Computed values

Crystal  Symmetry  Case  experimental value  Functional  Remark  Result
C15 CaPd2  Fd-3m  at 1.5 GPa  -  SevenNet-l3i5 (machine-learned potential)  -  volume 19.1 Å³/atom
Ca₂TeO₅  C2/c  -  -  PBEsol  -  density 4.680 g/cm³; mean distance to the nearest neighbour 2.030 Å; lattice constant a 11.99 Å; lattice constant b 5.636 Å; lattice constant c 7.231 Å; β of the conventional cell 123.3 °
Sr2HfTiO6  P4/mmm  +1.5% biaxial strain in the (110) plane  -  PET-OMAD-S (machine-learned potential)  -  energy relative to the unstrained cell 6.497 meV/atom; mean in-plane stress, positive in tension 5.271 GPa
Sc3InN4  C2/m  C2/m order with 46% unlike pairs  -  r2SCAN  -  lattice constant a 10.17 Å; lattice constant b 4.547 Å; lattice constant c 9.105 Å; density 5.388 g/cm³; mean distance to the nearest neighbour 2.223 Å; β of the conventional cell 116.5 °
MgZn₄O₅  I4̄m2  -  -  MACE-MPA-0 (machine-learned potential)  -  volume 12.4 Å³/atom
Ba2AsSbS6  Fm-3m  -  -  PW91  -  theoretical band gap 0.00 eV
MgCdSn2O6  R3  +2% uniaxial strain along [1-100]  -  PBEsol  -  theoretical band gap 1.63 eV
Ga₂PAs  Pm  biaxially strained by -1.2% in the (010) plane  -  LDA  -  longest distance from P to its first shell of neighbours 2.361 Å; strain normal to the (010) plane 0.706 %
Zn₂STe  P4̄m2  biaxially strained by -2% in the (001) plane  -  PET-OMAD-S (machine-learned potential)  -  volume 23.0 Å³/atom
2H-tungsten(IV) selenide  -  biaxially strained by -0.75% in the (0001) plane  -  rev-vdW-DF2  -  lowest optical phonon at the zone centre (negative if imaginary) 14.83 cm⁻¹
Zr₂Ti₃N₅  Immm  -  -  PBE  -  formation energy -1.77 eV/atom
CsCl-type CsI  Pm-3m  -3.6% biaxial strain in the (110) plane, other dimensions held  unstrained CsI (Pm-3m): band gap = 6.2 eV  HSE06@PBE  -  theoretical band gap 4.74 eV
PtNiS₂  Pmmm  -  -  PBEsol  -  lattice constant a 3.250 Å; lattice constant b 3.489 Å; lattice constant c 5.901 Å; density 7.887 g/cm³; mean distance to the nearest neighbour 2.201 Å; shortest distance from Ni to its first shell of neighbours 2.163 Å
LaFeSi  I4₁md  -  -  PW91  -  density of states within about 0.2 eV of the Fermi level 1.236 states/eV per atom; spin polarisation near the Fermi level -42.04 %; largest spin moment on one atom 1.681 μB
ZrSn₂SiO₈  P3m1  -  -  r2SCAN  -  electron effective mass 0.77 m_e
BaSr2Zr3O9  P4/mmm  on the lattice of BaSr2Ti3O9  -  mBJ  -  theoretical band gap 4.59 eV
SnGeSi2O8  Imm2  -  -  HSE06@PBE  -  theoretical band gap 4.64 eV
zinc-blende tin monocarbide  -  -  -  PET-MAD-S 1.6+D3(BJ) (machine-learned potential)  -  Vickers hardness (empirical estimate) 12.92 GPa; longitudinal speed of sound in a polycrystal 6.079 km/s; transverse speed of sound in a polycrystal 3.545 km/s; elastic Debye temperature 465.2 K
GaZn  P6̄m2  cell parameters taken from CdZn  -  r2SCAN+D3(BJ)  -  density of states within about 0.2 eV of the Fermi level 0.345 states/eV per atom
hexagonal rhenium diboride  P6₃/mmc  4 GPa  -  PBE  -  theoretical band gap 0.00 eV
indium monobismuthide (InBi)  P4/nmm  (001) in-plane biaxial strain of +1.5%, no out-of-plane cell relaxation  -  PET-OMAD-S (machine-learned potential)  -  energy relative to the unstrained cell 3.989 meV/atom; mean in-plane stress, positive in tension 1.404 GPa
IrCu  P4/mmm  -  -  PBE  -  volume 13.4 Å³/atom
rock-salt ytterbium(II) selenide  -  (001) in-plane biaxial strain of +3%, no out-of-plane cell relaxation  -  PBEsol  4f levels left out  energy relative to the unstrained cell 19.71 meV/atom; mean in-plane stress, positive in tension 3.998 GPa
C₃Si  P4̄m2  biaxially strained by +2% in the (001) plane  -  rSCAN  -  energy relative to the unstrained cell 12.01 meV/atom; mean in-plane stress, positive in tension 11.80 GPa